{"formula": "ScBS3", "sg": "R-3c", "xc": "PBE", "conduction-band effective mass [m0]": 0.90}
{"formula": "molybdenum phosphide (MoP)", "sg": "P-6m2", "case": "(11-20) facet, film 4.9 angstroms in thickness", "xc": "PBE", "mean nearest-neighbour (NN) spacing [Å]": 2.409, "slab thickness between the outermost nuclei [Å]": 3.725, "shortest interatomic distance d_min [Å]": 2.351}
{"formula": "Ge2SbAuTe5", "sg": "P3m1", "case": "substitutional I on the Te site (I_Te) (next to 6 Ge), 1/20 substitution", "xc": "LDA", "remark": "doubtful: it includes the strain energy of another functional's geometry", "substitution energy E_sub [eV]": -0.24}
{"formula": "sodium lanthanum oxide (NaLaO2)", "sg": "R-3m", "case": "(11-20) facet, film 7.2 angstroms in thickness", "xc": "PBE", "electron affinity [eV]": 1.33}
{"formula": "HgCs2TeS", "sg": "Pmc21", "xc": "PET-MAD-S 1.6 (machine-learned potential)", "heat of formation [eV/atom]": -1.00}
{"formula": "In2BN3", "sg": "Cmc21", "xc": "PET-MAD-S 1.6 (machine-learned potential)", "V/N [Å3/atom]": 11.3}
{"formula": "PtBa2H6", "sg": "Cmce", "case": "(110) facet, film 5.4 angstroms in thickness", "xc": "HSE06", "ionisation energy [eV]": 4.30}
{"formula": "bcc barium", "case": "substitutional La impurity (La_Ba), 1/32 substitution", "xc": "r2SCAN", "remark": "doubtful: it includes the strain energy of another functional's geometry", "substitution energy E_sub [eV]": 0.66}
{"formula": "BiPtTe", "sg": "P213", "case": "(001) facet, film 6.8 angstroms in thickness", "xc": "PBE", "surface energy σ [J m⁻²]": 0.41}
{"formula": "Pd2GeSi", "sg": "Pmc21", "case": "(010) facet, film 12.3 angstroms in thickness", "xc": "PET-OMat-S (machine-learned potential)", "surface energy σ [J m⁻²]": 1.29}
{"formula": "PtCdF6", "sg": "R-3", "case": "substitutional Sn on the Pt site (Sn_Pt), 1/4 substitution", "xc": "PBE", "substitution energy E_sub [eV]": -5.56}
{"formula": "TiVGe2Si2", "sg": "F222", "xc": "LDA", "D(E) averaged from about 0.4 eV below to about 0.4 eV above EF [states/eV per atom]": 0.398}
{"formula": "1T-hafnium diselenide", "sg": "P-3m1", "case": "free-standing 2D crystal, 1 layer thick", "xc": "r2SCAN+D3(BJ)", "electron affinity [eV]": 4.91}
{"formula": "MoWSe2Te2", "sg": "P3m1", "case": "neutral missing Se atom (V_Se) (site 3 of 4), cell size N_atoms = 36", "xc": "rev-vdW-DF2", "total spin moment per cell [μB]": 0.100, "largest local spin magnetic moment μ_spin [μB]": 0.028}
{"formula": "C", "sg": "Fd-3m", "case": "(110) surface, 5.0 Å film, hydrogen-capped", "xc": "PET-OMat-S (machine-learned potential)", "surface formation energy with respect to the bulk and H2 molecules [J m⁻²]": -0.991}
{"formula": "In5Ga3O12", "sg": "P1", "xc": "PBE", "mass density [g/cm^3]": 6.989, "mean nearest-neighbour (NN) spacing [Å]": 2.040, "a-axis lattice constant [Å]": 5.373, "lattice constant b [Å]": 5.486, "cell length c [Å]": 7.862, "mean interatomic distance between indium and its 6 nearest neighbouring atoms [Å]": 2.225}
{"formula": "MoWTa", "sg": "Fmm2", "case": "(010) facet, film 4.6 angstroms in thickness", "xc": "PET-OMat-S (machine-learned potential)", "surface energy σ [J m⁻²]": 2.68}
{"formula": "Ge3Si2C", "sg": "Imm2", "xc": "PBE+D3", "heat of formation [eV/atom]": 0.35}
{"formula": "Fe3Mn3Si2", "sg": "P-6m2", "xc": "PBEsol", "a-axis lattice constant [Å]": 4.958, "cell length c [Å]": 4.038}
{"formula": "HgCdS2", "sg": "R3m", "case": "(11-20) facet, film 6.2 angstroms in thickness", "xc": "HSE06@PBE", "electron affinity [eV]": 4.15}
{"formula": "B2 iron monoaluminide", "xc": "PBE", "heat of formation [eV/atom]": -0.34, "measured": "formation enthalpy -0.26 eV/atom (B2)"}
{"formula": "zirconium diphosphide (ZrP2)", "sg": "Pnma", "xc": "PBEsol", "V/N [Å3/atom]": 16.3, "measured": "volume 16.69 Å³/atom (diffraction)"}
{"formula": "CsTlPb2F6", "sg": "R3", "case": "neutral Pb vacancy (site 1 of 2), 30-atom cell, from the pure elements", "xc": "AM05", "formation enthalpy [eV]": 4.18}
{"formula": "Al4NiPtCo2", "sg": "P4/mmm", "xc": "PET-OMat-S (machine-learned potential)", "minimum optical phonon frequency ω_min at the Γ point (imaginary modes negative) [cm⁻¹]": 67.16}